HoMnO$_3$ (holmium manganite) [P6$_3$cm] was studied in PBE (remark: in its own antiferromagnetic order; 4f moments left out), where its net magnetization equals 0.00 μ_B/atom.
Within BEEF-vdW, orthorhombic europic fluoride (remark: in its own antiferromagnetic order) is found to have a net magnetization of 0.00 μ_B/atom.
dimanganese silicate olivine was studied in SCAN, where its polycrystalline shear modulus G equals 50.3 GPa, its isotropic Young's modulus equals 134 GPa, its isotropic transverse contraction ratio equals 0.331, its elastic modulus C$_{11}$ equals 162 GPa, its elastic modulus C$_{12}$ equals 97.5 GPa and its elastic modulus C$_{13}$ equals 88.5 GPa. When it is measured, the shear modulus is 54 GPa (olivine, single crystal, 298 K, isotropic average) and the Poisson's ratio is 0.315 (300 K, isotropic aggregate average, from elastic constants).
Within r2SCAN, orthorhombic LaGaO3 [Pnma] is found to have a lattice constant a of 5.511 Å, a b of 7.793 Å and a unit-cell parameter c of 5.526 Å. In the lab, it shows a = 3.89 Å (pseudocubic, pseudocubic cell, on the paper's own axes).
SrMgF$_4$ (strontium magnesium tetrafluoride) [P2$_1$] was studied in r2SCANh, where its heat of formation equals -4.06 eV per atom.
Mn$_2$BaP$_2$ [I4/mmm] was studied in revPBE, where its elastic modulus C$_{33}$ equals 83.2 GPa, its elastic modulus C$_{44}$ equals 28.6 GPa and its elastic modulus C$_{66}$ equals 41.9 GPa.
Within r2SCAN, FeGa$_3$ (iron trigallide) [P4$_2$/mnm] is found to have a theoretical lowest direct bandgap of 0.88 eV.
cubic lanthanum dihydride was studied in PBE, where its net magnetization equals 0.00 μ_B/atom.
Mn3Sn [P63/mmc] was studied in rVV10, where its atomic volume equals 14.1 A^3/atom. Experiment gives it a volume of 15.77 Å³/atom (diffraction).
Within B3LYP, cubic diamond (carbon) (on the r2SCAN structure) is found to have a theoretical lowest direct bandgap of 7.45 eV. In experiments on it, the smallest direct gap is 7.02 eV (diamond, single crystal, 295 K, type IIb, optical).
Within HSE06, K2Hg3Sn2S8 [Aea2] is found to have a heat of formation of -0.62 eV per atom.
diamond cubic elemental silicon [Fd$\bar{3}$m] was studied in BEEF-vdW, where its sound velocity, longitudinal equals 8.80 km/s, its shear wave velocity equals 5.34 km/s and its θ$_D$ equals 640 K. In experiments on it, the longitudinal speed of sound is 8430 m/s, or 8.43 km/s, the transverse speed of sound is 5.34 km/s and the Debye temperature is 645 K (cubic, single crystal).
Within r2SCAN, CuB2O4 [I-42d] is found to have a heat of formation of -2.09 eV per atom.
Within PBE+D3, inverse spinel ferrous orthotitanate [Imma] (remark: D3 may have made this false) is found to have a polycrystalline shear modulus G of 41.0 GPa, an isotropic Young's modulus of 114 GPa and an isotropic transverse contraction ratio of 0.387.
CdCl$_2$ (cadmium dichloride) [R$\bar{3}$m] was studied in HSE06, where its heat of formation equals -1.24 eV per atom. Measurements on it find a formation enthalpy of -93.6 kcal/mol (CdCl2 type, 298 K).
Within optB86b-vdW, UB$_4$ (uranium tetraboride) [P4/mbm] is found to have an atomic volume of 9.7 A^3/atom. Experiment gives UB4 (P4/mbm) a volume of 9.97 Å³/atom (diffraction).
Within G0W0 from HSE06, rock salt lanthanum monophosphide [Fm$\bar{3}$m] (on the r2SCAN structure) is found to have a theoretical lowest direct bandgap of 0.59 eV.
TaCl3 [C2/m] was studied in vdW-DF3-opt2, where its lattice constant a equals 6.123 Å, its b equals 9.790 Å, its unit-cell parameter c equals 6.319 Å and its unit cell parameter beta equals 106.40 °.
monoclinic caesium dihydrogen phosphate [P2$_1$/m] was studied in HSE06+D3, where its incompressibility equals 26 GPa.
HoPO$_4$ (holmium(III) phosphate) [I4$_1$/amd] was studied in optB86b-vdW (remark: without LO-TO splitting), where its top zone-centre optical mode equals 1030 1/cm. In the lab, it shows a highest zone-centre phonon of 1055 cm⁻¹ (295 K, micro-Raman).
Within r2SCAN+D3, ZnLi$_2$Ge [F$\bar{4}$3m] is found to have a lattice constant a of 6.033 Å. As measured, it has a = 6.114 Å (cubic, single crystal, 173 K, single-crystal X-ray diffraction).
cubic Laves phase LaAl2 [Fd-3m] was studied in vdW-DF2, where its lattice constant a equals 8.277 Å. Measurements on it find a = 8.145 Å (C15 Cu2Mg type).
zinc-blende ZnSe [F-43m] was studied in PBE0, where its heat of formation equals -0.88 eV per atom. In the lab, it shows a formation enthalpy of -163 kJ/mol (298 K).
Pb$_5$Ge$_3$O$_{11}$ (PGO) [P3] was studied in LDA, where its atomic volume equals 16.2 A^3/atom. As measured, it has a volume of 16.95 Å³/atom (298 K, diffraction).
iridarsenite (iridium diarsenide) was studied in revPBE+D3, where its heat of formation equals -0.49 eV per atom.
RbOs2O6 [Fd-3m] was studied in PBE+D3, where its sound velocity, longitudinal equals 5.89 km/s, its shear wave velocity equals 3.44 km/s and its θ$_D$ equals 464 K. Measurements on RbOs2O6 (Fd-3m) find a Debye temperature of 186 K (β-pyrochlore).
Within HSEsol, CsCdAuS2 [Cmme] is found to have an atomic volume of 27.8 A^3/atom. In the lab, CsCdAuS2 (Cmme) shows a volume of 27.93 Å³/atom (diffraction).
Within revPBE+D3, h-yttrium manganate [P6$_3$cm] is found to have a heat of formation of -2.65 eV per atom.
Within vdW-DF3-opt2, Magnéli phase tetratitanium heptaoxide is found to have an atomic volume of 10.5 A^3/atom. In experiments on Ti4O7 (P-1), the volume is 10.59 Å³/atom (diffraction).
Within revPBE+D3, CsSbSe$_2$ [P2$_1$/c] is found to have a heat of formation of -0.67 eV per atom.
chalcopyrite AgInSe2 [I-42d] was studied in PBE, where its atomic volume equals 29.0 A^3/atom. When it is measured, the volume is 27.27 Å³/atom (diffraction).
Within AM05, γ-copper monoiodide [F$\bar{4}$3m] is found to have an incompressibility of 45 GPa. Experimentally, it has a bulk modulus of 36.6 GPa (powder, high-pressure neutron diffraction).